Calculated properties

With hybrid DFT (HSE06), we obtain for a Se substitutional on B in Mg3BN3 (space group P6_3/mmc) (25% Se doping) a computed occupied-unoccupied gap of 0.000 eV.

With DFT-PBEsol, we obtain for TaMoRh8 (space group Cmmm) a bulk modulus B of 282 GPa.

Calculations on HfNiGe (space group P6_3mc) with PET-OMat-S (machine-learned potential) yield a formation energy of -0.7 eV/atom.

Calculations on Pb substituting for Ga in FeCo2Ga (space group Fm-3m) (1 in 8) with MACE-MPA-0 (machine-learned potential) yield a ΔE_sub of 2.6 eV.

With hybrid DFT (HSE06), we obtain for a Na substitutional on Ca in Sr2CaAu (space group Cmcm) (1/6 substitution) (remark: doubtful: it includes the strain energy of another functional's geometry) a ΔE_sub of 0.3 eV.

With DFT-PBEsol, we obtain for Sc5Si2Te2 (space group Cmce) a bulk modulus B of 83 GPa.

Calculations on Ga4P3Sb (space group Amm2) with hybrid DFT (HSE06) yield a computed width of the largest electronic gap close to E_F of 0.823 eV and a computed occupied-unoccupied gap of 0.823 eV.

With PBEsol+SOC, we obtain for the (100) surface of SmMnSi (space group P4/nmm) (5.9 Å film) a WF of 3.0 eV.

Calculations on the (10-10) surface of ScAl5N6 (space group P31m) (9.6 Å film) with hybrid DFT (HSE06) yield an electron affinity (EA) of 2.5 eV.

With DFT (r2SCAN), we obtain for a Pd substitutional on Ru (14-fold site) in Ru3AuAl4 (space group Pmmm) (1/12 substitution) a DOS near E_F (about ±0.4 eV) of 0.212 states/eV per atom.

Calculations on IrSF (space group P3m1) with rVV10 yield a harmonic mean of the directional hole effective masses of 0.949 m₀, a Voigt–Reuss–Hill shear modulus of 35.00 GPa, an isotropic Young's modulus in the Voigt–Reuss–Hill (VRH) scheme of 88.43 GPa, an elastic stiffness constant C11 of 198.1 GPa and an elastic stiffness constant C12 of 59.98 GPa.

With r2SCAN+D3(BJ), we obtain for O substituting for S (6-fold site) in BaHfS3 (space group Cmmm) (1 in 18) a ΔE_sub of -2.5 eV.

Calculations on a Fe substitutional on P in Ag3PSe4 (space group Pmn2_1) (1/4 substitution) with DD-RSH-CAM (remark: doubtful: the moment doesn't fit the electron count, so bands are partly filled on this k-mesh) yield a computed width of the largest electronic gap close to E_F of 1.157 eV, a computed occupied-unoccupied gap of 0.000 eV, a total spin moment per cell of 3.5 μB and a largest single-site spin moment (m_max) of 4.054 μB.

Calculations on the (1 1 0) MgHfNiZn surface (space group F-43m) (8.9-Å-thick slab) with hybrid DFT (HSE06) yield a WF of 4.1 eV.

Calculations on the (0 0 1) TaPt8 surface (space group I4/mmm) (5.9-Å-thick slab) with hybrid DFT (HSE06) yield a WF of 5.3 eV.

With DFT-PBEsol, we obtain for Ni12In2AlGa (space group I4/mmm) a cell volume per atom of 12 Å³ per atom.

Calculations on ordered Mg0.5Cd0.5S (space group Cm) with SOGGA yield a harmonic mean of the directional hole effective masses of 0.527 m₀.

Calculations on a Ti substitutional on Cr in a sheet of CrI3 (1/8 substitution) with hybrid DFT (HSE06) yield an IP of 6.5 eV.

With DFT-PBEsol, we obtain for the (0 1 0) Ca2RuSi2 surface (space group C2/m) (8.5-Å-thick slab) a WF of 3.5 eV.

Calculations on the (1 1 0) NaO surface (space group Cmce) (8.6-Å-thick slab) with N12-SX yield an IP of 4.1 eV.

Calculations on a neutral Ti vacancy (site 2 of 2) in Hf3Ti2VN6 (space group P3m1) (48-atom cell) with PBEsol+DMFT yield a largest persistent d-electron local moment in the paramagnet of 0.810 μB and a max. d-shell μ_inst of 1.944 μB.

With HISS, we obtain for CdHg2Se2Te (space group Cmc2_1) a computed E_gap of 0.8 eV.

With DFT (LDA), we obtain for a Ni substitutional on Co in Pt2Co2SiGe (space group P4mm) (25% Ni doping) a DOS near E_F (about ±0.4 eV) of 0.709 states/eV per atom.

With MACE-MPA-0 (machine-learned potential), we obtain for a Ta substitutional on Ti (3-fold site) in Ti8C5 (space group R-3m) (1/16 substitution) a ΔE_sub of 0.3 eV.

Calculations on a neutral Cu vacancy defect (7-fold site) in Sc3Cu7Zn2 (space group C2/m) (36-atom supercell) with HISS yield a DOS near E_F (about ±0.4 eV) of 0.473 states/eV per atom.

Experiment gives BaCu2O2 (I41/amd) a = 5.722, c = 10.064 Å (diffraction). With DFT (r2SCAN), we obtain for BaCu2O2 (space group I4_1/amd) a lattice parameter a of 5.731 Å and a lattice constant c of 10.03 Å.

With DFT (r2SCAN), we obtain for Bi substituting for W (next to 4 Mo and 4 W) in TaW3Mo2 (space group P4/mmm) (1 in 12) a DOS near E_F (about ±0.4 eV) of 0.530 states/eV per atom.

With DFT-PBEsol, we obtain for AgGeSiP3 (space group Cm) a DOS near E_F (about ±0.2 eV) of 0.103 states/eV per atom, a Voigt–Reuss–Hill shear modulus of 35.95 GPa, an isotropic Young's modulus in the Voigt–Reuss–Hill (VRH) scheme of 94.71 GPa, a ν_VRH of 0.317, an isotropic aggregate V_P of 5.651 km s⁻¹ and a transverse acoustic velocity v_T in polycrystalline form of 2.924 km s⁻¹.

Calculations on the (10-10) CuPd6AuSn4 surface (space group P-3m1) (3.9-Å-thick slab) with HSEsol yield a WF of 4.6 eV.

With DFT-PBEsol, we obtain for InGa4P4As (space group R3m) a frequency of the lowest Γ-point optical mode (negative values denote imaginary frequencies) of 45.57 cm-1.

Calculations on a neutral In vacancy defect (site 1 of 2) in Mg7In4Sn (space group P-3m1) (48-atom supercell) with DFT (r2SCAN) yield an average outward breathing displacement of the defect's nearest neighbours of -0.019 Å and a maximum host-atom displacement of 0.053 Å.

Calculations on neutral Ca on the Al site (next to 6 Al and 4 Ni) in CaNi5Al7 (space group Imm2) (26-atom supercell) with DFT-PBEsol yield a DOS near E_F (about ±0.4 eV) of 0.512 states/eV per atom.